Compound; Symmetry; System; Functional; Result; experiment
GeSi3O8; Immm; -; DFT-PBEsol; "lattice constant a 5.463 Å; lattice constant b 5.991 Å; lattice constant c 6.040 Å"; -
ilmenite-type lithium metaniobate; -; H replacing O, 1 in 24; DFT-PBEsol; "lattice constant a 5.168 Å; lattice constant c 14.24 Å; mean distance from the doped site to its 4 nearest neighbours 2.211 Å; change in volume per atom 0.242 %"; -
Ta3S2; Aem2; W replacing Ta (site 4 of 4), 1 in 24; DFT-PBE; "lattice constant a 7.521 Å; lattice constant b 17.35 Å; lattice constant c 5.632 Å; mean distance from the doped site to its 3 nearest neighbours 2.433 Å; change in volume per atom -0.570 %"; -
GeCrTe3; -; sheet; DFT-PBE; "lattice constant a 6.892 Å; mean distance to the nearest neighbour 2.612 Å; height between the outermost atoms 3.445 Å; mean distance from Ge to its 4 nearest neighbours 2.572 Å"; -
titanium monosilicide (TiSi); Cmmm; Zr replacing Ti, 1 in 16; DFT-r2SCAN; "lattice constant a 3.655 Å; lattice constant b 4.221 Å; lattice constant c 3.805 Å; mean distance from the doped site to its 12 nearest neighbours 2.837 Å; change in volume per atom 1.748 %"; -
m-lithium zirconium oxide; -; Pb replacing Li (site 2 of 2), 1 in 12; DFT-PBE; "lattice constant a 5.802 Å; lattice constant b 9.161 Å; lattice constant c 5.526 Å; mean distance from the doped site to its 6 nearest neighbours 2.571 Å; change in volume per atom 8.868 %"; -
MoSeTe; P3m1; -; PBE+D3(BJ); "lattice constant a 3.380 Å; lattice constant c 26.35 Å; density 7.705 g/cm³; mean distance to the nearest neighbour 2.593 Å; mean spacing of the layers 6.588 Å"; -
InGa2P3; Cm; -; DFT-r2SCAN; "lattice constant a 20.54 Å; lattice constant b 3.947 Å; lattice constant c 6.870 Å; density 4.386 g/cm³; mean distance to the nearest neighbour 2.386 Å; β of the conventional cell 109.3 °"; -
TiSi5C6; P3m1; P substituting for Si (site 1 of 5), 20% P; DFT-PBEsol; "lattice constant a 3.110 Å; lattice constant c 15.31 Å; mean distance from the doped site to its 4 nearest neighbours 1.859 Å; change in volume per atom -0.683 %"; -
In2GaAl3N6; P31m; -; DFT-PBE; "lattice constant a 5.690 Å; lattice constant c 5.359 Å; density 5.132 g/cm³; mean distance to the nearest neighbour 1.952 Å; mean distance from N to its 4 nearest neighbours 2.015 Å"; -
Ba3ZrTi2O9; Amm2; -; DFT-r2SCAN; "lattice constant a 12.06 Å; lattice constant b 5.834 Å; lattice constant c 5.871 Å"; -
HfZrCN; R3m; Ti replacing Hf, 1 in 7; DFT-PBE; "lattice constant a 3.258 Å; lattice constant c 16.00 Å; mean distance from the doped site to its 6 nearest neighbours 2.265 Å; change in volume per atom -1.146 %"; -
WSiC2; P3m1; B replacing C (next to 4 Si), 1 in 16; DFT-r2SCAN; "lattice constant a 3.144 Å; lattice constant c 10.93 Å; mean distance from the doped site to its 4 nearest neighbours 1.963 Å; change in volume per atom 1.006 %"; -
SnGeSeTe; R3m; I replacing Te, 1 in 7; DFT-PBE; "lattice constant a 4.231 Å; lattice constant c 22.39 Å; mean distance from the doped site to its 3 nearest neighbours 3.127 Å; change in volume per atom 0.772 %"; -
Bi3SbTe6; Cm; Zr substituting for Bi (site 1 of 3), 1 in 9; PBE+D3(BJ); "lattice constant a 7.518 Å; lattice constant b 4.382 Å; lattice constant c 20.07 Å; mean distance from the doped site to its 6 nearest neighbours 2.938 Å; change in volume per atom -1.010 %"; -
ordered AlP0.5As0.5; Cm; Cd replacing Al (site 5 of 6), 16.7% Cd; DFT-r2SCAN; "lattice constant a 17.62 Å; lattice constant b 3.903 Å; lattice constant c 8.039 Å; mean distance from the doped site to its 4 nearest neighbours 2.597 Å; change in volume per atom 3.246 %"; -
Nb2CN; Imm2; O replacing N, 1 in 8; DFT-r2SCAN; "lattice constant a 3.004 Å; lattice constant b 5.732 Å; lattice constant c 5.198 Å; mean distance from the doped site to its 6 nearest neighbours 2.278 Å; change in volume per atom 0.058 %"; -
Co3PdSi4; R3; -; DFT-PBEsol; "lattice constant a 6.324 Å; lattice constant c 7.874 Å"; -
ordered Mg0.25Cd0.75Te; R3m; -; DFT-PBEsol; "lattice constant a 4.583 Å; lattice constant c 44.80 Å; density 5.330 g/cm³; mean distance to the nearest neighbour 2.801 Å; shortest distance between two atoms 2.790 Å"; -
K3GaO3; C2/m; Sr replacing K (6-fold site), 1 in 12; DFT-PBEsol; "lattice constant a 7.047 Å; lattice constant b 11.24 Å; lattice constant c 6.452 Å; mean distance from the doped site to its 6 nearest neighbours 2.613 Å; change in volume per atom 1.961 %"; -
NbMoSe2Te2; P3m1; Fe substituting for Mo, 1 in 4; rev-vdW-DF2; "lattice constant a 3.496 Å; lattice constant c 13.32 Å; mean distance from the doped site to its 6 nearest neighbours 2.569 Å; change in volume per atom -0.860 %"; -
Cu2As; P4/nmm; -; DFT-r2SCAN; "lattice constant a 3.779 Å; lattice constant c 5.881 Å; density 7.990 g/cm³; mean distance to the nearest neighbour 2.460 Å; shortest distance between two atoms 2.427 Å"; a = 3.788, c = 5.942 Å
Hf2Si3C5; Cm; -; DFT-r2SCAN; "lattice constant a 5.658 Å; lattice constant b 3.267 Å; lattice constant c 13.69 Å"; -
NbSiAs; P4/nmm; Cu replacing Si, 1 in 8; DFT-r2SCAN; "lattice constant a 3.490 Å; lattice constant c 7.954 Å; mean distance from the doped site to its 8 nearest neighbours 2.556 Å; change in volume per atom -0.245 %"; -